DFT results

Within SCAN, MgPbO2 (magnesium lead oxide) (space group Amm2) is found to have a computed Eg^dir of 1.380 eV.
Zn2SeTe (space group P3m1) (+4.5% shear strain between [11-20] and [1-100]) was studied in HSE06@PBE, where its computed Eg^dir equals 1.075 eV. Experiment gives unstrained ZnSe0.5Te0.5 (alloy, F-43m) a band gap of 2.12 eV.
Within DFT-PBEsol, ordered GaP0.2As0.8 (space group R3m) is found to have a computed Eg^dir of 0.621 eV. In experiments on GaP0.2As0.8 (alloy, F-43m), the band gap is 1.62 eV (300 K).
SiGe (space group P3m1) was studied in DFT (r2SCAN), where its computed Eg^dir equals 1.083 eV.
germanium oxide (space group P6422) (lattice parameters set to TiO2 values) was studied in hybrid DFT (HSE06), where its computed Eg^dir equals 3.353 eV. Measurements on unstrained GeO2 (rutile, P42/mnm) find an optical gap of 5.35 eV (direct-allowed transition).
Within MS2, Li2ScYS4 (lithium scandium yttrium sulfide) (space group C2/m) is found to have a computed Eg^dir of 2.335 eV.
Within BLYP, Pb2SSe (space group R-3m) (started as R-3m) is found to have a computed Eg^dir of 0.820 eV. Experimentally, PbS0.5Se0.5 (alloy, Fm-3m) has a band gap of 0.33 eV (300 K).
Within PBE0, B1 scandium mononitride (remark: doubtful: the step to a band edge, which was taken from another method's bands, may not hold here) is found to have a computed Eg^dir of 2.707 eV. Experimentally, ScN (Fm-3m) has a smallest direct gap of 2.1 eV (rock-salt).
Within DFT-PBEsol, PbTi2SnO6 (lead titanium tin oxide) (space group P4/mmm) is found to have a computed Eg^dir of 1.249 eV.
Within WC, ordered Sn0.25Si0.75O2 (space group C2/m) (ε_biax = -2% in the (010) plane) is found to have a computed Eg^dir of 3.331 eV.
Within HSE06@PBE, InAlO3 (indium aluminum oxide) (space group R32) (ε_biax = -2% in the (10-10) plane) is found to have a computed Eg^dir of 4.660 eV.
Within HSE06@PBE, PbBi2SnO6 (lead bismuth tin oxide) (space group R3) is found to have a computed Eg^dir of 3.356 eV.
A two-dimensional structure of HfPt2SSe5 (-2% uniaxial strain along the shortest lattice vector) was studied in HSE06@PBE, where its computed Eg^dir equals 1.638 eV.
aluminium sulphide (space group R-3c) was studied in GW (G0W0 from PBE), where its computed Eg^dir equals 3.861 eV. In the lab, Al2S3 (P61) shows a band gap of 4.1 eV.
CsAgMoS4 (cesium silver molybdenum sulfide) (space group F-43m) was studied in HSEsol, where its computed Eg^dir equals 2.610 eV.
A two-dimensional structure of ordered Mo0.25W0.75S0.5Se1.5 (in-plane εxx = εyy = +1%) was studied in GFN1-xTB (tight binding), where its computed Eg^dir equals 1.724 eV.